Computed values

AlSb (space group Pa-3, #205) | DFT (r2SCAN) | density: 4.575 g cm⁻³ | mean NN distance: 2.636 angstrom | lattice parameter a: 7.559 angstrom | average bond length from Sb to its 4 closest atoms: 2.703 angstrom [experiment: AlSb (F-43m): density 4.18 g/cm³ (solid at its melting point)]
Cs2Ag2HfSe3S (space group P1, #1) | hybrid DFT (HSE06) | density: 5.310 g cm⁻³ | mean NN distance: 2.773 angstrom | lattice parameter a: 6.321 angstrom | lattice parameter b: 6.348 angstrom | c: 7.889 angstrom | average bond length from Se to its 3 closest atoms: 2.653 angstrom
rock-salt BaO (space group Fm-3m, #225), +1.6% uniaxial strain along [001] | hybrid DFT (HSE06) | density: 5.975 g cm⁻³ | mean NN distance: 2.754 angstrom | shortest O–neighbor distance in the first coordination shell: 2.754 angstrom | longest O–neighbour distance in the first coordination sphere: 2.810 angstrom | mean ε_trans: -0.435 % [experiment: unstrained BaO (Fm-3m): density 5.992 g/cm³]
BaB2ZrO6 (space group R-3, #148) | DFT (r2SCAN) | density: 4.372 g cm⁻³ | mean NN distance: 1.586 angstrom | lattice parameter a: 5.183 angstrom | c: 16.95 angstrom | ⟨d⟩ from the Zr site to its 6 NNs: 2.086 angstrom
TiAl2 (space group P6/mmm, #191) | DFT (PBEsol) | density: 3.571 g cm⁻³ | mean NN distance: 2.637 angstrom | lattice parameter a: 4.344 angstrom | c: 2.898 angstrom | ⟨d⟩ from the Ti site to its 14 NNs: 2.897 angstrom [experiment: TiAl2 (I41/amd): density 3.512 g/cm³ (X-ray density)]
Ti2Mg (space group Cmcm, #63) | DFT (r2SCAN) | density: 3.608 g cm⁻³ | mean NN distance: 2.863 angstrom | lattice parameter a: 2.961 angstrom | lattice parameter b: 15.18 angstrom | c: 4.917 angstrom | ⟨d⟩ from the Mg site to its 12 NNs: 2.972 angstrom
CaScLi2Ga2 (space group P-3m1, #164) | DFT (r2SCAN) | density: 3.185 g cm⁻³ | mean NN distance: 2.789 angstrom | lattice parameter a: 4.531 angstrom | c: 6.989 angstrom | ⟨d⟩ from the Li site to its 7 NNs: 2.799 angstrom
RbCuSeTe2 (space group C2/c, #15) | DFT (r2SCAN) | density: 5.294 g cm⁻³ | mean NN distance: 2.763 angstrom | lattice parameter a: 7.345 angstrom | lattice parameter b: 10.77 angstrom | c: 7.858 angstrom | lattice parameter β (conventional cell): 102.8 °
RuPtRhAl3 (space group Amm2, #38) | DFT (r2SCAN) | density: 9.416 g cm⁻³ | mean NN distance: 2.513 angstrom | lattice parameter a: 4.123 angstrom | lattice parameter b: 4.151 angstrom | c: 9.893 angstrom | ⟨d⟩ from the Rh site to its 12 NNs: 2.713 angstrom
NbPt2Ag (space group P4/mmm, #123) | DFT (r2SCAN) | density: 14.95 g cm⁻³ | mean NN distance: 2.772 angstrom | lattice parameter a: 3.416 angstrom | c: 5.625 angstrom | ⟨d⟩ from the Nb site to its 10 NNs: 2.786 angstrom
Al2S2Se (space group I4_1md, #109) | DFT (r2SCAN) | density: 2.664 g cm⁻³ | mean NN distance: 2.287 angstrom | lattice parameter a: 6.864 angstrom | c: 10.43 angstrom | ⟨d⟩ from the Al site to its 4 NNs: 2.307 angstrom
KRbAuBr3Cl (space group Pm) | DFT (r2SCAN) | density: 4.073 g cm⁻³ | mean NN distance: 2.750 angstrom | lattice parameter a: 7.377 angstrom | lattice parameter b: 4.325 angstrom | c: 7.631 angstrom | lattice parameter β (conventional cell): 92.34 °
ZnCdInPN4 (space group Pc, #7) | DFT (r2SCAN) | density: 6.345 g cm⁻³ | mean NN distance: 1.833 angstrom | lattice parameter a: 5.369 angstrom | lattice parameter b: 5.739 angstrom | c: 8.369 angstrom | lattice parameter β (conventional cell): 129.6 °
SbAlPAs (space group P-4m2, #115) | DFT (r2SCAN) | density: 4.028 g cm⁻³ | mean NN distance: 2.497 angstrom | lattice parameter a: 4.061 angstrom | c: 12.73 angstrom | ⟨d⟩ from the Sb site to its 4 NNs: 2.757 angstrom
LiBiW2O8 (space group I-4, #82) | DFT (r2SCAN) | density: 7.684 g cm⁻³ | mean NN distance: 1.896 angstrom | lattice parameter a: 5.231 angstrom | c: 11.24 angstrom | ⟨d⟩ from the Li site to its 8 NNs: 2.440 angstrom
ZrNI (space group P4/nmm, #129) | r2SCAN+D3(BJ) | density: 5.832 g cm⁻³ | mean NN distance: 2.531 angstrom | lattice parameter a: 3.788 angstrom | c: 9.212 angstrom | ⟨d⟩ from the Zr site to its 4 NNs: 2.128 angstrom [experiment: ZrNI (FeOCl type, Pmmn): density 5.31 g/cm³ (X-ray density, X-ray powder diffraction)]
CsCdSb (space group P4/nmm, #129) | DFT (r2SCAN) | density: 5.469 g cm⁻³ | mean NN distance: 3.262 angstrom | lattice parameter a: 4.972 angstrom | c: 9.016 angstrom | ⟨d⟩ from the Sb site to its 4 NNs: 2.990 angstrom [experiment: a = 4.888 Å (single crystal, 100 K, single-crystal X-ray diffraction)]
In3Ga2AsSb4 (space group R3m, #160) | DFT (r2SCAN) | density: 5.548 g cm⁻³ | mean NN distance: 2.668 angstrom | lattice parameter a: 4.454 angstrom | c: 54.66 angstrom | ⟨d⟩ from the Ga site to its 4 NNs: 2.668 angstrom
Ba2Ta2Se2OF2 (space group I4/mmm) | DFT (r2SCAN) | density: 8.019 g cm⁻³ | mean NN distance: 2.487 angstrom | lattice parameter a: 4.272 angstrom | c: 19.26 angstrom | ⟨d⟩ from the Ta site to its 2 NNs: 2.136 angstrom
ScAl3AsS3 (space group Immm) | DFT (r2SCAN) | density: 3.416 g cm⁻³ | mean NN distance: 2.575 angstrom | lattice parameter a: 5.187 angstrom | lattice parameter b: 5.355 angstrom | c: 10.40 angstrom | average bond length from Sc to its 6 closest atoms: 2.638 angstrom
NaIn2Cl3 (space group Immm, #71) | DFT (r2SCAN) | density: 3.478 g cm⁻³ | mean NN distance: 2.891 angstrom | lattice parameter a: 4.010 angstrom | lattice parameter b: 6.011 angstrom | c: 14.22 angstrom | ⟨d⟩ from the Cl site to its 6 NNs: 3.086 angstrom
Cu3AuSn4Sb4 (space group P-43m) | DFT (r2SCAN) | density: 7.829 g cm⁻³ | mean NN distance: 2.838 angstrom | lattice parameter a: 6.590 angstrom | average bond length from Au to its 8 closest atoms: 2.918 angstrom | average bond length from Cu to its 8 closest atoms: 2.833 angstrom
InAl3N4 (space group Pm, #6) | DFT (r2SCAN) | density: 4.511 g cm⁻³ | mean NN distance: 1.911 angstrom | lattice parameter a: 5.189 angstrom | lattice parameter b: 3.195 angstrom | c: 5.591 angstrom | lattice parameter β (conventional cell): 90.31 °
Sc2AlN3 (space group C2/m) | DFT (PBEsol) | density: 4.282 g cm⁻³ | mean NN distance: 2.116 angstrom | lattice parameter a: 10.20 angstrom | lattice parameter b: 3.080 angstrom | c: 8.679 angstrom | lattice parameter β (conventional cell): 115.3 °
CsAuSe2O8 (space group P-1) | DFT (r2SCAN) | density: 4.926 g cm⁻³ | mean NN distance: 1.803 angstrom | lattice parameter a: 4.354 angstrom | lattice parameter b: 5.369 angstrom | c: 9.462 angstrom | ⟨d⟩ from the Cs site to its 12 NNs: 3.310 angstrom
Ag2AlGaS3Te (space group P1, #1) | DFT (r2SCAN) | density: 4.751 g cm⁻³ | mean NN distance: 2.384 angstrom | lattice parameter a: 5.796 angstrom | lattice parameter b: 6.038 angstrom | c: 6.687 angstrom | average bond length from Al to its 3 closest atoms: 2.269 angstrom
Hf2Ga (space group I4/mcm, #140) | DFT (r2SCAN) | density: 12.06 g cm⁻³ | mean NN distance: 2.778 angstrom | lattice parameter a: 6.688 angstrom | c: 5.254 angstrom | ⟨d⟩ from the Ga site to its 10 NNs: 2.808 angstrom [experiment: a = 6.686, c = 5.295 Å (Al2Cu type)]
Al3InTe4 (space group I-42m, #121) | DFT (r2SCAN) | density: 4.922 g cm⁻³ | mean NN distance: 2.865 angstrom | lattice parameter a: 8.330 angstrom | c: 6.867 angstrom | average bond length from In to its 4 closest atoms: 2.815 angstrom | average bond length from Al to its 4 closest atoms: 3.175 angstrom
Li2YSbTeSe3 (space group Pm, #6) | DFT (r2SCAN) | density: 4.916 g cm⁻³ | mean NN distance: 2.772 angstrom | lattice parameter a: 7.053 angstrom | lattice parameter b: 4.126 angstrom | c: 7.238 angstrom | lattice parameter β (conventional cell): 109.2 °
HfZrN2Se (space group C2/m, #12) | hybrid DFT (HSE06) | density: 8.308 g cm⁻³ | mean NN distance: 2.286 angstrom | lattice parameter a: 14.67 angstrom | lattice parameter b: 3.622 angstrom | c: 6.270 angstrom | lattice parameter β (conventional cell): 115.3 °
Y2Ti2SiGe (space group Imma, #74) | DFT (r2SCAN) | density: 4.982 g cm⁻³ | mean NN distance: 2.797 angstrom | lattice parameter a: 5.725 angstrom | lattice parameter b: 5.726 angstrom | c: 15.22 angstrom | average bond length from Ge to its 9 closest atoms: 2.888 angstrom
Y2Mn3RuSi4 (space group C222) | DFT (r2SCAN) | density: 5.732 g cm⁻³ | mean NN distance: 2.531 angstrom | lattice parameter a: 5.544 angstrom | lattice parameter b: 10.49 angstrom | c: 5.537 angstrom | average bond length from Mn to its 4 closest atoms: 2.412 angstrom